{"compound": "Mo₄SSe₆Te", "space_group": "Pm, monoclinic", "system": "uniaxially strained by +4.5% along [010]", "method": "DFT-LDA", "E(ε) − E(0) [meV atom⁻¹]": 19.56, "applied uniaxial stress (σ > 0 for tension) [GPa]": 6.647}
{"compound": "GaAlO₃", "space_group": "R3c, rhombohedral", "system": "under uniaxial strain of +2.4% in the [0001] direction, other dimensions fixed", "method": "DFT (PBEsol)", "electron effective mass [m0]": 0.32}
{"compound": "Mo₄S₄SeTe₃", "space_group": "Cm, monoclinic", "system": "+0.8% biaxial strain parallel to (100)", "method": "SevenNet-l3i5+D3(BJ) (machine-learned potential)", "E(ε) − E(0) [meV atom⁻¹]": 1.383, "average in-plane stress (σ_xx + σ_yy)/2 (tensile > 0) [GPa]": 1.382}
{"compound": "rock-salt titanium(IV) carbide", "space_group": "Fm3̄m, cubic", "system": "+2% biaxial strain parallel to (111)", "method": "DFT (PBE)", "remark": "without LO-TO splitting", "maximum zone-center phonon frequency (no LO-TO splitting) [cm⁻¹]": 493}
{"compound": "Ti2SiPb", "space_group": "P-6m2", "system": "-1.5% biaxial strain in the (0001) plane", "method": "r²SCAN+rVV10", "calculated band gap E_g [eV]": 0.00}
{"compound": "Nb₄AsP₃", "space_group": "C2, monoclinic", "system": "+1.6% biaxial strain parallel to (001)", "method": "vdW-DF-cx", "remark": "doubtful", "DOS near E_F (about ±0.2 eV) [states/eV per atom]": 0.132}
{"compound": "Ga₂PF", "space_group": "R3m, rhombohedral", "method": "DFT (PBE)", "harmonic mean of the directional hole effective masses [m0]": 0.118}
{"compound": "NaCdSb", "space_group": "Pnma", "system": "-2.4% biaxial strain in the (100) plane", "method": "DFT (PBEsol)", "remark": "doubtful: the gap is so narrow that the bands may be crossed or inverted", "calculated band gap E_g [eV]": 0.11}
{"compound": "RhCo", "space_group": "P-6m2", "method": "rev-vdW-DF2", "volume [Å3/atom]": 12.5}
{"compound": "CuIn", "space_group": "Pm3̄m, cubic", "method": "DFT (PBEsol)", "DOS near E_F (about ±0.2 eV) [states/eV per atom]": 0.395, "Fermi-surface average of v_F [10⁵ m/s]": 10.88, "total-energy difference E − E_P4/mmm [meV atom⁻¹]": 9.03}
{"compound": "ScGe2SbSe5", "space_group": "P3m1", "method": "rVV10", "remark": "doubtful", "electron effective mass [m0]": 0.54}
{"compound": "Ga3PAs2", "space_group": "I-4m2", "system": "on the lattice of In3PAs2", "method": "GFN1-xTB (tight binding)", "shear modulus (VRH average) [GPa]": 24.11, "aggregate Young's modulus Y (VRH) [GPa]": 55.62, "second-order elastic constant C11 [GPa]": 61.03, "second-order elastic constant C12 [GPa]": 6.58, "second-order elastic constant C13 [GPa]": 12.68, "second-order elastic constant C33 [GPa]": 54.75}
{"compound": "Sc₂GaAlSe₆", "space_group": "R3, rhombohedral", "method": "MACE-MPA-0 (machine-learned potential)", "volume [Å3/atom]": 23.6}
{"compound": "Ge₃Si₃N₈", "space_group": "R3, rhombohedral", "system": "+0.5% biaxial strain parallel to (0001)", "method": "MACE-MPA-0 (machine-learned potential)", "volume [Å3/atom]": 10.8}
{"compound": "antimony selenide iodide", "space_group": "Pnma, orthorhombic", "system": "uniaxially strained by +1% along [100]", "method": "PBE+D3(BJ)", "largest I–ligand distance in the first coordination shell [Å]": 3.150, "mean transverse strain ε_trans [%]": -0.235}
{"compound": "HfTi7Si7Ge", "space_group": "Pm", "method": "DFT (PBE)", "DOS near E_F (about ±0.4 eV) [states/eV per atom]": 0.405}
{"compound": "Be3Zn3S4Se2", "space_group": "Cm", "system": "+0.5% uniaxial strain along [001]", "method": "HSE06@PBE", "calculated band gap E_g [eV]": 3.93}
{"compound": "ScAl₂", "space_group": "Fd3̄m, cubic", "system": "cell parameters taken from DyAl₂", "method": "DFT (PBEsol)", "shear modulus (VRH average) [GPa]": 52.23, "aggregate Young's modulus Y (VRH) [GPa]": 121.0, "second-order elastic constant C11 [GPa]": 137.4, "second-order elastic constant C12 [GPa]": 19.68, "second-order elastic constant C44 [GPa]": 48.23, "Poisson's ratio from the Hill-averaged bulk and shear moduli": 0.158}
{"compound": "Cu₂InGaO₄", "space_group": "P3̄m1, trigonal", "system": "P = 3 GPa", "method": "GW (G0W0@PBE)", "calculated band gap E_g [eV]": 1.69}
{"compound": "GeSi₉C₂", "space_group": "Pm, monoclinic", "system": "under uniaxial strain of +2% in the [100] direction, other dimensions fixed", "method": "PET-OMAD-S (machine-learned potential)", "E(ε) − E(0) [meV atom⁻¹]": 4.010, "applied uniaxial stress (σ > 0 for tension) [GPa]": 3.831}
{"compound": "Zr₂Ti₃N₅", "space_group": "R3̄m, rhombohedral", "system": "biaxially strained by +3% in the (0001) plane, cell otherwise fixed", "method": "MACE-MPA-0 (machine-learned potential)", "E(ε) − E(0) [meV atom⁻¹]": 31.70, "average in-plane stress (σ_xx + σ_yy)/2 (tensile > 0) [GPa]": 15.01}
{"compound": "trisodium phosphide", "space_group": "Fm3̄m, cubic", "method": "PET-OMat-S (machine-learned potential)", "volume [Å3/atom]": 21.4, "experimental value": "Na3P (P63/mmc): volume = 23.32 Å³/atom (165 K, diffraction)"}
{"compound": "W₃ZrSe₈", "space_group": "Pmm2, orthorhombic", "method": "PBE+D3(BJ)", "ρ_calc [g/cm3]": 8.488, "average nearest-neighbor distance [Å]": 2.558, "lattice parameter a [Å]": 3.353, "b [Å]": 12.71, "cell length c [Å]": 5.851, "⟨d⟩ from the Zr site to its 6 NNs [Å]": 2.644}
{"compound": "LiMg₂Pt", "space_group": "Fm3̄m, cubic", "method": "DFT (PBEsol)", "lattice parameter a [Å]": 6.366, "ρ_calc [g/cm3]": 6.454, "average nearest-neighbor distance [Å]": 2.756, "shortest Pt–neighbor distance in the first coordination shell [Å]": 2.756, "largest Pt–ligand distance in the first coordination shell [Å]": 2.756}